DFT results

NiCo4Fe5 (P4/mmm, tetragonal) by DFT (r2SCAN) => magnetization M 2.29 μ_B/atom; vs expt.: NiCo4Fe5 (alloy, Im-3m): saturation moment per atom = 2.126 μB (300 K, VSM saturation at room temperature)